Computed values

crystal  symmetry  case  method  remark  result  expt.
Cu3Au-type NbIr3  -  -  r²SCAN  -  a 3.899 Å; D_calc 18.75 g/cm3; mean nearest-neighbor separation 2.757 Å; average bond length from Ir to its 12 closest atoms 2.757 Å  a = 3.893 Å (diffraction), density 18.8 g/cm³ (L12)
BaMgBiH  #129  -  EV93  doubtful  average high-frequency dielectric constant 10.04; static refractive index n(0) averaged over directions 3.169  -
rock-salt HfC  Fm-3m  Li substituting for Hf, 1 in 16  GGA-PBEsol  -  substitution energy 6.10 eV  -
KNiAu3C6N6  #149  neutral point defect N_C, 34-site supercell, all Δμ = 0 relative to the elemental phases  HSE  doubtful: it includes the strain energy of another functional's geometry  defect formation enthalpy ΔH_f 1.07 eV  -
Y2Rh3Si(10-10) surface  #194  14.2 Å slab  r²SCAN  -  average DOS within approximately ±0.2 eV of the Fermi level 0.555 states/eV per atom  -
Ti4VGa3  #139  point defect Cd_Ga (8-fold site), substitution level 1/12  r²SCAN+SOC  -  substitution energy 1.68 eV  -
Sr2Ca4La  #156  -  GGA-PBEsol  without LO-TO splitting  highest Γ-point phonon frequency 143 cm-1  -
Mg3YLu3Co2  #6  -  optB88-vdW  -  average DOS within approximately ±0.4 eV of the Fermi level 0.868 states/eV per atom  -
Si(311) surface  -  H-terminated 16.4 Å slab  N12  -  surface energy γ relative to the bulk crystal and gas-phase H2 0.508 J/m²  -
AuIn2  #225  point defect Y_Au, substitution level 1/8  HSE  doubtful  average DOS within approximately ±0.4 eV of the Fermi level 0.307 states/eV per atom  -
HgZn2Se3(010) surface  #9  6.2 Å slab  HSE  -  calculated VBM–CBM gap 2.28 eV  -
Ti4CoGe3  I4/mcm  (101) surface, 8.8 Å film  r²SCAN+rVV10  -  electron work function 4.15 eV  -
Ti2Pd5  #15  -  GGA-PBEsol  -  calculated VBM–CBM gap 0.00 eV  -
Pd2ZnIn(110) surface  #225  11.1 Å slab  r²SCAN  -  mean nearest-neighbor separation 2.682 Å; extent of the slab's atomic coordinates along the surface normal 9.412 Å; separation of the closest pair of atoms 2.620 Å  -
Ca2MgPd4Sb3  #115  neutral point defect Mg_Pd (site 2 of 3), 30-site supercell, all Δμ = 0 relative to the elemental phases  HSE  doubtful: it includes the strain energy of another functional's geometry  defect formation enthalpy ΔH_f 0.36 eV  -
HfGeO4(100) surface  #113  4.6 Å slab  TASK  -  electron affinity (EA) 3.38 eV  -
TiIrCuAl(110) surface  #216  6.4 Å slab  GGA-PBEsol  -  average DOS within approximately ±0.2 eV of the Fermi level 0.799 states/eV per atom  -
InSbO3  -  point defect Hg_In in a sheet, substitution level 1/6  sX-LDA  doubtful: a hybrid seldom loses a moment, so this one has probably kept a false state from its start  calculated largest E_g near the Fermi energy 3.791 eV; calculated E_LUMO − E_HOMO 0.000 eV; total spin moment m_s of the cell 0.000 Bohr magnetons; largest on-site spin moment 0.000 Bohr magnetons  -
AlGaIn6N6As2  Cm  -  PET-OMat-S (machine-learned potential)  doubtful: it includes the strain energy of another functional's geometry  ΔH_f -0.04 eV atom⁻¹  -
HfS2Br2  -  point defect Te_S (site 2 of 2) in a sheet, substitution level 1/12  HSE  -  electron affinity (EA) 4.01 eV  -
PbPdO2  #74  neutral point defect v_Pb, 32-site supercell, all Δμ = 0 relative to the elemental phases  HSE  doubtful: it includes the strain energy of another functional's geometry  defect formation enthalpy ΔH_f 4.23 eV  -
W2Mo3AlN6  #156  neutral point defect v_W (site 1 of 2), 48-site supercell, all Δμ = 0 relative to the elemental phases  r²SCAN+SOC  -  defect formation enthalpy ΔH_f 0.36 eV  -
NiCu  C2/m  (001) surface, 12.7 Å film  vdW-DF-cx  -  average DOS within approximately ±0.2 eV of the Fermi level 1.239 states/eV per atom; largest on-site spin moment 0.331 Bohr magnetons  -
Hf3RhCo2Al3  -  (10-10) film, about 12 Å thick (on the ordered crystal's own axes)  r²SCAN  -  electron work function 4.08 eV  -